First-principles data

Fe4Co (space group #69), +2% uniaxial deformation along [010], cell otherwise fixed by MACE-MPA-0 (machine-learned potential) → energy relative to the unstrained cell 5.415 meV/atom, uniaxial stress, positive in tension 7.255 GPa
TaNbO5 (space group Cm) by GLLB-SC → computed smallest direct gap 5.312 eV
InGa5PAs5 (space group #8) by PBE+D3(BJ) → mean electron mass 0.03 electron masses
MgSiN2 (magnesium silicon nitride) (space group #156) by hybrid DFT (HSE06) → computed smallest direct gap 2.865 eV [lab value: MgSiN2 (Pna21): smallest direct gap 6.35 eV (film, optical transmittance)]